Calculated properties

With HSE, we obtain for barium hexafluorozirconate [Fm-3m] (-1.5% isotropic strain within the (110) plane) a volume of 24.1 Å³/atom. Experiment gives unstrained BaZrF6 (Cmme) a volume of 15.02 Å³/atom (293 K, diffraction).

With rVV10, we obtain for C7H5NO5 [P-1] (remark: doubtful: the cell isn't fully relaxed) a volume of 9.6 Å³/atom. Experimentally, it has a volume of 9.91 Å³/atom (120 K, diffraction).

With r2SCAN+D3(BJ)-ATM, we obtain for Y3Sc3Al2N8 [R3m] (+1.5% uniaxial strain along [1-100]) a volume of 11.8 Å³/atom.

With GGA-PBEsol, we obtain for InCu5 [P-3m1] a volume of 13.4 Å³/atom.

With GGA-PBEsol, we obtain for Ge5SnS5Se [P3m1] (at 1.5 GPa) a volume of 19.7 Å³/atom.

With GGA-PBEsol, we obtain for AgCuIn2 [P-6m2] a volume of 18.7 Å³/atom.

With r2SCAN+rVV10, we obtain for C2N4O4S3 [C2/c] (-2% isotropic strain within the (001) plane) a volume of 14.2 Å³/atom. In the lab, unstrained C2N4O4S3 (C2/c) shows a volume of 15.61 Å³/atom (293 K, diffraction).

Calculations on ordered Sr0.5Ca0.5MgZnGe2 [C222] (uniaxial [001] strain of +2%) with r²SCAN yield a volume of 21.3 Å³/atom.

Calculations on ordered Ta0.5Nb0.5Re2Mo [P-4m2] with r²SCAN yield a volume of 15.7 Å³/atom.

With GGA-PBEsol, we obtain for Cl6In2KLa [R3] a volume of 33.7 Å³/atom.

With r²SCAN, we obtain for Cs2I6U [Fm-3m] a volume of 48.3 Å³/atom.

With GGA-PBEsol, we obtain for AlLa2Li3Sn4 [P-4m2] a volume of 22.5 Å³/atom.

Calculations on hcp ruthenium (uniaxial [11-20] strain of -1.5%) with LAK yield a volume of 13.9 Å³/atom. As measured, unstrained Ru (P63/mmc) has a volume of 13.55 Å³/atom (diffraction).

With r²SCAN, we obtain for BiTe [P63/mmc] a volume of 41.4 Å³/atom. In experiments on BiTe (P-3m1), the volume is 33.89 Å³/atom (diffraction).

Calculations on CoGe2V [P4/nmm] with HSEsol yield a volume of 12.9 Å³/atom.

With r²SCAN, we obtain for AlAs2Ga5Sb4 [C2] a volume of 26.8 Å³/atom.

Calculations on Ga4Mn3 [Immm] with PET-OMat-S (machine-learned potential) yield a volume of 14.6 Å³/atom.

Calculations on AuBaBiSe3 [P21/m] with PET-OMat-S (machine-learned potential) yield a volume of 30.5 Å³/atom.

Calculations on TaNb2Ni2Al7 [Cm] with vdW-DF3-opt1 yield a volume of 15.0 Å³/atom.

Calculations on CuHgTlTe3 [Cm] with r²SCAN yield a volume of 32.7 Å³/atom.

With r²SCAN, we obtain for ordered Hg0.25Zn0.75S0.25Se0.75 [Cm] (+1.2% isotropic strain within the (001) plane) a volume of 23.7 Å³/atom.

Calculations on Zr2As2Te [Immm] with r²SCAN yield a volume of 26.5 Å³/atom.

Calculations on LaLu2O7Ta [Cmcm] with GGA-PBEsol yield a volume of 13.2 Å³/atom.

With r²SCAN, we obtain for CdNi7 [Fm-3m] (remark: doubtful) a volume of 11.6 Å³/atom.